Simulation summary

Q: What does DFT-PBEsol give for Al6C3N2 (R-3m) (under uniaxial strain of +0.5% in the [1-100] direction)?
A: The strain energy is 0.176 meV/atom and the σ (uniaxial, tension positive) is 1.122 GPa.

Task: estimate the DFT-HSE06 result for Pb4MgS3Se2 (I4mm).
Answer: theoretical minimum direct band gap 1.255 eV

Task: estimate the r2SCAN+D3(BJ) result for C36H32O4 (P-1) (under 3 GPa).
Answer: cell volume per atom 7.9 A^3/atom
Experimentally, C36H32O4 (P-1) at ambient pressure has a volume of 9.74 Å³/atom (293 K, diffraction).

Q: What does DFT-r2SCAN give for Y8C2BiPb3 (Amm2) (biaxially strained by +1.6% in the (001) plane)?
A: The D(E) averaged from about 0.4 eV below to about 0.4 eV above EF is 0.422 states/eV per atom, the strain energy is 6.622 meV/atom and the mean in-plane stress (negative in compression) is 2.407 GPa.

Q: What does DFT-r2SCAN give for CoAu2In (Pmmm) (remark: doubtful: it relaxed to a cell whose proportions differ from the given one's by over 8%)?
A: The formation energy from the elements is 0.02 eV/atom.

Task: estimate the DFT (LDA) result for WNbRe2Te8 (Imm2) (remark: doubtful: it includes the strain energy of another functional's geometry).
Answer: formation energy from the elements 0.05 eV/atom

Q: What does DFT-PBEsol give for LaReIn5 (P4/mmm)?
A: The formation energy from the elements is -0.12 eV/atom.

Task: estimate the DFT-HSE06 result for Mg2AgAlSe4 (I-42m).
Answer: cell volume per atom 25.5 A^3/atom

Q: What does AM05 give for Ti3Ru (Fm-3m) (at 2.5 GPa)?
A: The D(E) averaged from about 0.2 eV below to about 0.2 eV above EF is 1.736 states/eV per atom, the mean Fermi speed is 3.165 10⁵ m/s and the maximum local spin moment is 0.000 μB.

Task: estimate the DFT-PBEsol result for La3SnN2 (I4/mmm) (under 2 GPa).
Answer: theoretical band gap 0.00 eV

Q: What does rMS-RPBEl give for Ru2IrO6 (P-3m1)?
A: The D(E) averaged from about 0.2 eV below to about 0.2 eV above EF is 0.338 states/eV per atom.

Task: estimate the HISS result for K5AgO2Se (P4/mmm).
Answer: theoretical minimum direct band gap 3.468 eV, direction-averaged hole mass mh (harmonic mean) 1.672 m_0, GH 12.10 GPa, aggregate Young's modulus Y (VRH) 31.55 GPa, elastic constant C11 49.06 GPa and elastic constant C12 8.87 GPa